Simulation summary

According to B3LYP, Tl4Nb2S11 in P-1 has a formation energy from the elements of -0.70 eV/atom.
According to MS2, lanthanum hafnate pyrochlore has a volume of 14.0 Å³/atom.
At the BLYP level, bcc barium shows a shear modulus (isotropic average) of 4.71 GPa, an isotropic Young's modulus of 11.9 GPa, an effective isotropic Poisson ratio of 0.264, a C11 of 10.6 GPa, a C12 of 7.3 GPa and a C13 of 7.3 GPa. As measured, it has a shear modulus of 4.86 GPa (A2, 298 K), a Young's modulus of 12.8 GPa (bcc, 300 K, annealed), a Poisson's ratio of 0.28 (A2, 298 K), a C11 of 12.6 GPa (single crystal) and a C12 of 8 GPa (single crystal).
According to HSEsol, CsInTe2 in C2/c has a volume of 42.4 Å³/atom. When it is measured, the volume is 42.56 Å³/atom (293 K, diffraction).
According to B3LYP, bismuthinite (bismuth sulfide) (remark: the highest polar mode's) has a frequency of the q = 0 transverse optical mode of 307 1/cm.
According to r2SCAN+U with independent particles and r2SCAN+U's gap, perovskite potassium cobalt fluoride in Pm3̄m, cubic (at the r2SCAN+U geometry) has an electronic contribution to the dielectric constant of 2.36. Measurements on KCoF3 (Pm-3m) find an electronic permittivity of 2.18 (infrared reflectivity fit).
According to r2SCAN0, wurtzite-derived beryllium silicon nitride has a shear modulus (isotropic average) of 196 GPa, an isotropic Young's modulus of 466 GPa, an effective isotropic Poisson ratio of 0.187, a C11 of 552 GPa, a C12 of 132 GPa and a C13 of 85.3 GPa.
At the HSE06 with spin-orbit coupling level, yttrium scandium aluminum garnet in Ia3̄d, cubic (using the r²SCAN-relaxed structure) shows a computed min. direct gap of 6.11 eV. In experiments on it, the band gap is 6.0 eV (garnet, 298 K).